[PET-OMAD-S (machine-learned potential)] cubic LaPb3Te4 (space group No. 221): formation energy = -0.63 eV/atom
[r²SCAN] C15 ZrMo2 (space group Fd-3m): formation energy = -0.14 eV/atom [experiment: formation enthalpy = -17.4 kJ/mol, or -0.06011 eV/atom (powder, high-temperature direct synthesis calorimetry)]
[PET-OMat-S (machine-learned potential)] rhombohedral K4BeSb2 (space group No. 166): formation energy = -0.36 eV/atom
[SevenNet-l3i5 (machine-learned potential)] MgGeAs2 (space group R-3m): formation energy = -0.11 eV/atom
[PET-OMat-S (machine-learned potential)] tetragonal Hf2MoTiN4 (space group No. 139): formation energy = -1.40 eV/atom
[TPSS] Al3PN2 (space group P3m1): formation energy = -0.89 eV/atom
[r2SCAN+rVV10] AuCu3-type ScGa3 (remark: doubtful: it includes the strain energy of another functional's geometry): formation energy = -0.54 eV/atom
[PBEsol] hexagonal LaScO3 (space group No. 187): formation energy = -3.29 eV/atom
[r²SCAN] NbWGe4 (space group P4/mmm): formation energy = -0.07 eV/atom
[PBE+SOC] Ba2ZnN2 (space group I4/mmm) (remark: doubtful: it includes the strain energy of another functional's geometry): formation energy = -0.65 eV/atom
[PBE] TiInN2 (space group P4/mmm), 1 + 1 superlattice: formation energy = -0.42 eV/atom
[PBEsol+D3(BJ)] tetragonal Na2Au (space group No. 140): formation energy = -0.19 eV/atom